rVV10 predicts that PtMo₃Te₈ [Pmm2] (+1.5% biaxial strain in the (010) plane) has a longest Mo bond length in the first coordination shell of 3.193 Å and an ε⊥ (normal to the (010) plane) of -1.254 %.
SevenNet-l3i5 (machine-learned potential) gives lithium iron arsenide (LiFeAs) [P4/nmm] a V/N of 15.1 Å3/atom. In experiments on LiFeAs (P4/nmm), the volume is 14.94 Å³/atom (100 K, diffraction).
MACE-MPA-0 (machine-learned potential) predicts that CrAu₄ [I4/m] (-1% uniaxial strain along [100]) has a V/N of 17.5 Å3/atom.
WC gives barium iron niobate (Ba₂FeNbO₆) [P4/mmm] (P4/mmm order with 33% unlike pairs) (remark: not the ground state) a net spin moment of 0.43 μB per atom.